r2SCAN+D3(BJ) predicts that C4H10Se in P21, No. 4 (at 3 GPa) has a hole eff. mass (directional harmonic avg.) of 3.007 m0.
r²SCAN gives In12Mn in Im-3, No. 204 (at 2 GPa) a mean atomic volume of 24.1 A^3/atom.
PBEsol gives CoFeMn2Ni2 in P3m1, No. 156 a mean atomic volume of 11.3 A^3/atom.
HSE06+D3 gives C2O4P4Se3 in C2/c, No. 15 a mean atomic volume of 20.4 A^3/atom.
HSE06 gives CoNiSi4Ta2 in Pm, No. 6 a mean atomic volume of 12.9 A^3/atom.
MS-PBEl predicts that Se2Zr3 in I4/mmm, No. 139 (remark: doubtful: it includes the strain energy of another functional's geometry) has a formation energy per atom of -1.07 eV per atom.
PBEsol gives rock-salt HgO in Fm-3m (started as rocksalt) a near-Fermi-level density of states (DOS, window half-width ≈ 0.2 eV) of 0.380 states/eV per atom and an average Fermi velocity of 3.210 10⁵ m/s.
PBEsol gives Ni4Ti3 in R-3, No. 148 (at 6 GPa) a near-Fermi-level density of states (DOS, window half-width ≈ 0.4 eV) of 0.873 states/eV per atom.
LDA gives PdTa5 in P4/mmm, No. 123 a calculated energy gap of 0.00 eV.
LDA predicts that C14H30Cl2N4O8 in P1 has a calculated energy gap of 4.21 eV.
TM gives Ag3In4 in C2/m, No. 12 a near-Fermi-level density of states (DOS, window half-width ≈ 0.2 eV) of 0.402 states/eV per atom.
HSE06+D3 gives C4H5BrClN3 in P-1, No. 2 a calculated energy gap of 3.52 eV.
HSE06 gives AuSbSn in P4222, No. 93 a calculated energy gap of 0.00 eV.
PBEsol gives AlNTi3 in Pm-3m, No. 221 a formation energy per atom of -1.14 eV per atom.
PBEsol predicts that AuSbZr in Pnma, No. 62 has a mean atomic volume of 20.9 A^3/atom.
MACE-MPA-0 (machine-learned potential) gives AlAs2In3N2 in P3m1, No. 156 a mean atomic volume of 20.6 A^3/atom.
r²SCAN predicts that Mo3S2Se2 in C2/m, No. 12 (in the unit cell of Bi3Se2S2) has a calculated energy gap of 0.00 eV.
LDA gives GeMn2Se4 in I-42m, No. 121 a maximum site-projected spin moment of 3.689 μ_B, an E_MCA (positive: easy axis, negative: easy plane) of -0.129 meV per atom, a volumetric magnetocrystalline anisotropy K_mc (positive for easy axis, negative for easy plane) of -0.862 MJ/m³ and a μ_orb of the most magnetic element of 0.022 μ_B.
PBEsol gives SnPtS4 in P-4m2 (+3% uniaxial strain along [001]) a mean atomic volume of 22.0 A^3/atom.
PBEsol gives BrCl4Cs2IPt in I4mm, No. 107 an effective mass of electrons of 0.51 m0.
HSE06 predicts that As3GaIn3Sb in Amm2, No. 38 has a polycrystalline longitudinal sound velocity of 4.208 km/s, a S-wave velocity of the polycrystalline material of 2.368 km/s and a θ_D from the mean sound velocity of 256.5 K.
SevenNet-0 (machine-learned potential) predicts that AlSe2 in P63/mmc (remark: doubtful: it includes the strain energy of another functional's geometry) has an energy relative to the P1 phase of 90.57 meV per atom.
HSE06 predicts that MnPd2Pt9 in P4/mmm, No. 123 has a calculated energy gap of 0.00 eV.
PET-MAD-S 1.6 (machine-learned potential) predicts that Ge2Se3Sn4Te3 in P2/m, No. 10 has a lowest zone-centre optic mode frequency (negative when imaginary) of -92.28 cm^-1.
r2SCAN+rVV10 gives PbS2 in P63mc, No. 186 a mass density of 6.193 g/cm3, a nearest-neighbor distance averaged over all atoms of 2.687 Å, a lattice parameter a of 3.824 Å, a lattice parameter c of 11.49 Å and a mean distance d_avg of the 6 nearest atoms from the Pb site of 2.688 Å.
PBEsol gives AgAlBr3Cl in P1, No. 1 a hole eff. mass (directional harmonic avg.) of 2.004 m0.
r2SCAN+rVV10 gives Y2Ni3ZnGe4 in P-4m2 a near-Fermi-level density of states (DOS, window half-width ≈ 0.2 eV) of 0.343 states/eV per atom.
HSE06 gives ReTi8 in I4/mmm, No. 139 a mean atomic volume of 16.8 A^3/atom.
r²SCAN predicts that Mn2Pd4InPb in R-3m has a net magnetization of 1.11 Bohr magnetons per atom.
HSE06 predicts that InS in Pnnm, No. 58 has a mean atomic volume of 25.5 A^3/atom. In experiments on it, the volume is 23.29 Å³/atom (diffraction).
vdW-DF2 predicts that AgRh2 in P-3m1, No. 164 (remark: doubtful: it includes the strain energy of another functional's geometry) has a formation energy per atom of 0.34 eV per atom.
EAM (force field) predicts that Mo3Ti4 in C2/m, No. 12 has a lowest zone-centre optic mode frequency (negative when imaginary) of 139.4 cm^-1.